DFT results

B-Ta2O5 (C2/c) by r²SCAN → volume 12 Å³ per atom [experiment: Ta2O5 (Pmmm): volume 12.73 Å³/atom (diffraction)]
tetragonal CdSe₂Sn (P4/mmm), -1.2% strain applied along the [001] axis by r²SCAN → density of states within about 0.2 eV of the Fermi level 0.166 states/eV per atom, energy relative to the unstrained cell 1.468 meV/atom, uniaxial stress, positive in tension -1.489 GPa
rhombohedral Ge₃Si (R3m) by GFN1-xTB (tight binding) → volume 24 Å³ per atom
m-O₂Zr, ε_biax = -2% in the (001) plane by PBEsol → longest distance from O to its first shell of neighbours 2.259 Å, strain normal to the (001) plane 2.164 %